Formula	Symmetry	Case	measured	Method	Result
Th3P4-type La3Te4	-	-2% uniaxial strain parallel to [110]	-	GGA-PBEsol	density of states within about 0.4 eV of the Fermi level 0.718 states/eV per atom; energy relative to the unstrained cell 3.021 meV/atom; uniaxial stress, positive in tension -1.603 GPa
LaSi3	Pm-3m	-	-	GGA-PBEsol	density of states within about 0.4 eV of the Fermi level 0.524 states/eV per atom; shear modulus (Hill average) 56.14 GPa; Young's modulus (Hill average) 138.1 GPa; highest zone-centre vibration of the computed cell 271.2 cm⁻¹; Poisson's ratio (Hill average) 0.230; longitudinal speed of sound in a polycrystal 5.747 km/s
Zr8In4Cd3Ga	I4/mmm	-	-	rMS-RPBEl	density of states within about 0.4 eV of the Fermi level 0.723 states/eV per atom
Sn4SSe6Te	P3m1	-	-	r2SCAN+D3(BJ)	density of states within about 0.4 eV of the Fermi level 0.133 states/eV per atom
L10 PtNi	P4/mmm	-	Ni0.5Pt0.5 (alloy, Fm-3m): ordered moment 0.28 μB (for Ni, magnetic diffuse neutron scattering)	SCAN	density of states within about 0.4 eV of the Fermi level 0.878 states/eV per atom; spin polarisation near the Fermi level -55.53 %; largest spin moment on one atom 1.069 μB
ZrTiSi4	P-1	strained +1.5% in shear between [100] and [010]	-	MN15-L	density of states within about 0.4 eV of the Fermi level 0.263 states/eV per atom
MnSi6	Cmcm	-	-	r2SCAN+rVV10	density of states within about 0.4 eV of the Fermi level 0.350 states/eV per atom
Nb10Mo	C2/m	at 8 GPa	-	r2SCAN+SOC	density of states within about 0.4 eV of the Fermi level 1.203 states/eV per atom
Sc9Al3N2	P-3m1	(0001) in-plane biaxial strain of +1.5%	-	r²SCAN	density of states within about 0.4 eV of the Fermi level 0.787 states/eV per atom; energy relative to the unstrained cell 5.520 meV/atom; mean in-plane stress, positive in tension 3.135 GPa
TaW3Mo4Ru4Pt4	Immm	-1.5% biaxial strain in the (001) plane	-	HSE06	density of states within about 0.4 eV of the Fermi level 0.468 states/eV per atom; mean in-plane stress, positive in tension -9.003 GPa
Fe7Ni5	Pmm2	-	-	r²SCAN	density of states within about 0.4 eV of the Fermi level 0.698 states/eV per atom; spin polarisation near the Fermi level -62.26 %; largest spin moment on one atom 2.852 μB
Au3Ag4Cu2In3	P3m1	-	-	HSE06	density of states within about 0.4 eV of the Fermi level 0.229 states/eV per atom
Ca2Ag7AuP4	Pm	(001) in-plane biaxial strain of +1.2%	-	HSE06	density of states within about 0.4 eV of the Fermi level 0.101 states/eV per atom
Ti12HfIn3	Imm2	at 6 GPa	-	GGA-PBEsol	density of states within about 0.4 eV of the Fermi level 1.151 states/eV per atom
C20H12N4NiS8	P-1	at 2 GPa	-	rVV10	density of states within about 0.4 eV of the Fermi level 0.102 states/eV per atom; spin polarisation near the Fermi level -4.31 %; largest spin moment on one atom 0.208 μB
Co3GaAl2	I4/mmm	I4/mmm configuration, 67% heteroatomic pairs	-	GGA-PBEsol	density of states within about 0.4 eV of the Fermi level 0.545 states/eV per atom; energy relative to the P4/mmm order -0.010 meV/atom